Calculated properties

Calculations on chalcopyrite AgAlS₂ with r2SCAN+D3 yield a formation energy of -0.90 eV/atom.
Experimentally, SrSeO4 (P21/c) has a formation enthalpy of -1.974 eV/atom (298 K). Calculations on SrSeO4 (P21/c) with optB86b-vdW yield a formation energy of -1.81 eV/atom.
Calculations on ThSi2-type BaGe2 (I41/amd) with r2SCAN+rVV10 yield a formation energy of -0.61 eV/atom.
With DFT (PBE), we obtain for olivine-type Tm₂ZnS₄ a formation energy of -1.71 eV/atom.
In the lab, CrF3 (R-3c) shows a formation enthalpy of -1159 kJ/mol (hexagonal, 298 K). With rVV10, we obtain for rhombohedral CrF₃ (No. 167) a formation energy of -2.80 eV/atom.
Experiment gives NbMn2 (P63/mmc) a formation enthalpy of -45.2 kJ/mol (at 298 K, by drop calorimetry). With r2SCAN meta-GGA, we obtain for NbMn₂ Laves phase a formation energy of -0.06 eV/atom.
In the lab, KCN (Fm-3m) shows a formation enthalpy of -113 kJ/mol (298 K). With r2SCAN+D4, we obtain for orthorhombic KCN (No. 59) a formation energy of -0.38 eV/atom.
Experimentally, FeWO4 (P2/c) has a formation enthalpy of -1155 kJ/mol (298 K). Calculations on wolframite-type FeWO₄ with r2SCAN+D4 yield a formation energy of -2.09 eV/atom.
In experiments on Lu2O3 (Ia-3), the formation enthalpy is -1877 kJ/mol, or -3.891 eV/atom (powder, 298.15 K, assessed combustion calorimetry). With r2SCAN+D4, we obtain for Lu2O3 (Ia-3) a formation energy of -3.91 eV/atom.
Experiment gives NbN (ε, hexagonal, P63/mmc) a formation enthalpy of -236.6 kJ/mol. With DFT (PBE), we obtain for cubic NbN (No. 225) a formation energy of -0.97 eV/atom.
Calculations on orthorhombic YNiSi₃ (No. 65) with LAK yield a formation energy of -0.56 eV/atom.
Calculations on Heusler Ni₂NbAl with r2SCAN meta-GGA yield a formation energy of -0.45 eV/atom.
In experiments on FeAl (Pm-3m), the formation enthalpy is -50 kJ/mol (thermochemical measurement). With BLYP, we obtain for FeAl (Pm-3m) a formation energy of -0.32 eV/atom.
Calculations on cubic Fe₂MnGa (No. 225) with rVV10 yield a formation energy of -0.06 eV/atom.
Experimentally, Ti2O3 (R-3c) has a formation enthalpy of -1520 kJ/mol (298 K). With r2SCAN+rVV10, we obtain for corundum-type Ti₂O₃ (No. 167) a formation energy of -3.22 eV/atom.
In the lab, TiH2 (Fm-3m) shows a formation enthalpy of -144.4 kJ/mol (powder, experimental value quoted from a compilation). Calculations on δ-TiH₂ (No. 225) with vdW-DF3-opt2 yield a formation energy of -0.54 eV/atom.